1. scheelite-type BaWO4 (I41/a), -1% biaxial strain in the (001) plane: DSH computed direct gap E_g,dir 8.191 eV
2. Cs2SrH4 (I4/mmm), on the lattice of Cs2CaH4: WC computed direct gap E_g,dir 2.543 eV
3. calcium zirconium lead oxide (CaZrPbO₅) (P1̄), uniaxial strain ∥ [100]: +2.4%, transverse dimensions constant: HSE06 computed direct gap E_g,dir 2.963 eV
4. Sn4STe3 (R-3m), on the lattice of Pb4STe3: MGGAC computed direct gap E_g,dir 0.434 eV
5. Ga₂ScAsS₃ (Cm): HSE06 computed direct gap E_g,dir 1.804 eV
6. magnesium gallium oxide (MgGa₂O₄) (Cmcm): r²SCAN0 computed direct gap E_g,dir 6.395 eV
7. PbSnSeTe (R3̄m): HSE06 computed direct gap E_g,dir 0.317 eV
8. La2AgP2O (C2/m): HSE06 computed direct gap E_g,dir 0.636 eV, hole eff. mass (directional harmonic avg.) 0.560 m0
9. sodium gold oxide (Na₃AuO) (Pm3̄m), +2% (001) biaxial strain: BEEF-vdW computed direct gap E_g,dir 1.041 eV
10. ullmannite-type IrSbSe: evGW0@r²SCAN computed direct gap E_g,dir 1.776 eV
11. Sr₂OPo (P4/nmm): HSE06 computed direct gap E_g,dir 2.638 eV
12. Ba4Ge2SeS7 (P1): PBEsol computed direct gap E_g,dir 2.005 eV
13. AgAlCl4 (I-4): HSE06 computed direct gap E_g,dir 5.508 eV
14. MgCdZn2Se4 (I-42m): DD-RSH-CAM computed direct gap E_g,dir 2.934 eV
15. Ca4HgO5 (I4/m): TPSSh computed direct gap E_g,dir 2.636 eV
16. NaTlCdSe2 (C2/m): HSE06 computed direct gap E_g,dir 1.631 eV
17. Be₄SO₃ (Amm2), -2% (001) biaxial strain: TASK computed direct gap E_g,dir 4.431 eV
18. Pb₂ZnSSe₂ (Imm2): HSE06 computed direct gap E_g,dir 1.431 eV
19. γ-caesium lead triiodide, -0.5% (001) biaxial strain: PBEsol+D3 computed direct gap E_g,dir 2.527 eV
20. calcium magnesium gallium nitride (CaMg₂Ga₂N₄) (Cm), using the CaMg₂Al₂N₄ cell parameters: evGW0@r²SCAN computed direct gap E_g,dir 3.299 eV
21. ordered Ga₀.₅Al₀.₅N (R3m), -1% (101̄0) biaxial strain: HSE06 computed direct gap E_g,dir 3.983 eV
22. CaNa2SiSTe3 (Cm): DD-PBE0 computed direct gap E_g,dir 2.059 eV
23. barium zinc fluoride (Ba₂ZnF₆) (P3̄m1): DD-PBE0 computed direct gap E_g,dir 10.87 eV
24. rubidium thorium gold telluride (Rb₂ThAu₂Te₄) (C2/m): HSE06 computed direct gap E_g,dir 1.441 eV
25. MgZn₂Ge₃As₆ (C2): HSEsol (remark: doubtful) computed direct gap E_g,dir 0.218 eV
26. HfO2 (P42/nmc), +3% biaxial strain in the (110) plane: HSE06 computed direct gap E_g,dir 6.294 eV [experiment: unstrained HfO2 (monoclinic, P21/c): smallest direct gap = 5.61 eV (powder, 300 K, diffuse reflectance)]
27. Mg₃Cd₃Se₅Te (P3m1), -1.6% uniaxial deformation along [0001]: r²SCAN computed direct gap E_g,dir 1.086 eV
28. Y₂CBr₂ (R3̄m): HSE06+D3(BJ) computed direct gap E_g,dir 1.644 eV
29. Sc2MgO4 (R3m): r²SCAN computed direct gap E_g,dir 3.780 eV
30. magnesium mercury zinc selenide (MgHgZn₃Se₅) (R3m): HSEsol computed direct gap E_g,dir 1.185 eV
31. Sr₂HgO₂Cl₂ (C2/m), -0.5% (001) biaxial strain: HSE06 computed direct gap E_g,dir 5.406 eV
32. magnesium telluride (MgTe) (Pmmn): HSE06 computed direct gap E_g,dir 3.196 eV [experiment: MgTe (F-43m): band gap = 3.67 eV (2 K)]